orthorhombic intermetallic Sr2IrAuIn4(010) slab (Amm2, no. 38), 11.2 Å slab by HISS -> calculated energy gap 0.0 eV
MoWPt4 (P6/mmm) by AM05 -> calculated energy gap 0.0 eV
monoclinic niobium carbide (Nb10C7) (C2/m, no. 12) by HSE -> calculated energy gap 0.0 eV
trigonal potassium bismuth sulfide(11-20) slab (P-3m1, no. 164), 8.1 Å slab by HLE17 -> calculated energy gap 2.5 eV [experimental value: KBiS2 (R-3m): optical gap 1.55 eV (at room temperature, by diffuse reflectance, on a powder)]
orthorhombic intermetallic NbW2Mo3(010) slab (Cmmm, no. 65), 4.7 Å slab by r2SCAN+D3(BJ)-ATM -> calculated energy gap 0.0 eV
SrBi2O6 (P63/mcm) by HSE -> calculated energy gap 2.6 eV [experimental value: SrBi2O6 (P-31m): optical gap 2.0 eV (diffuse reflectance)]
In3BiTe (P21/m), (010) surface, 9.4 Å film by GGA-PBEsol -> calculated energy gap 0.0 eV
CaPd2Au4 (I4/mmm) by HSE12s -> calculated energy gap 0.0 eV